Simulation summary

compound	symmetry	case	method	remark	result	experimental value
Mo$_2$HfN$_3$	No. 187	-	PBE	-	density of states N(E) averaged over approximately E$_F$ ± 0.4 eV 0.415 states/eV per atom	-
TaNbP2	Imm2	+1.6% biaxial strain in the (001) plane, other dimensions held	PBE	-	nearest-neighbor distance averaged over all atoms 2.560 Å; shortest P nearest-neighbour distance 2.560 Å; longest P–X distance (X = first-shell neighbor) 2.577 Å	-
CuS	P42/mmc	+1% uniaxial strain along [110]	r²SCAN	-	density of states N(E) averaged over approximately E$_F$ ± 0.2 eV 0.392 states/eV per atom; average Fermi velocity 6.241 10⁵ m/s	-
SnHfSrBaO$_6$	No. 216	-0.75% uniaxial strain along [110]	GLLB-SC	-	calculated E$_g$ 7.08 eV	-
CdCl2-type nickel(II) chloride	-	-	rev-vdW-DF2	-	frequency of the lowest Γ-point optical mode (negative values denote imaginary frequencies) 167.9 cm-1	-
LaScSi2O7	C2	at 16 GPa	PBEsol	-	volume 11.1 Å^3/atom	-
SnZnO$_2$	No. 99	at 2 GPa	SevenNet-l3i5+D3(BJ) (machine-learned potential)	-	elastic tensor component C$_{11}$ 100.6 GPa; elastic tensor component C$_{12}$ 77.64 GPa; elastic tensor component C$_{13}$ 22.59 GPa; elastic tensor component C$_{33}$ 40.74 GPa; elastic tensor component C$_{44}$ -1.82 GPa	-
PdH	Fm-3m	-0.8% biaxial strain in the (001) plane	PBEsol	-	volume 8.4 Å^3/atom	unstrained PdH (Fm-3m): volume 8.12 Å³/atom (diffraction)
Ba3ZrNb2O9	P4/mmm	-	PBEsol	-	volume 13.9 Å^3/atom	-
GaCrCo$_2$ Heusler alloy	-	-	r²SCAN	-	net magnetic moment μ 0.78 μB/atom	saturation moment per atom 0.752 μB (spontaneous moment from magnetization)
MoTiSnTe$_6$	No. 8	-	PBEsol	doubtful: it includes the strain energy of another functional's geometry	heat of formation -0.32 eV per atom	-
ordered PtS$_{0.75}$Se$_{1.25}$	No. 156	-	rev-vdW-DF2	-	volume 19.6 Å^3/atom	-
RuAlLa$_2$O$_6$	No. 123	at 3 GPa	LDA	-	density of states N(E) averaged over approximately E$_F$ ± 0.2 eV 0.341 states/eV per atom	-
Ga3AlSb4	P1	Cm order with 42% unlike pairs	PET-OMat-S (machine-learned potential)	-	volume 30.1 Å^3/atom	-
Ti$_3$Ba$_4$O$_{10}$	No. 64	-2.25% uniaxial strain along [010], other dimensions held	SevenNet-l3i5 (machine-learned potential)	-	E$_{strain}$ 4.633 meV/atom; uniaxial stress (+ tensile, − compressive) -4.781 GPa	-
MoSeTe	-	two-dimensional crystal	PBEsol	doubtful	E$_{vac}$ − E$_{VBM}$ 5.54 eV	-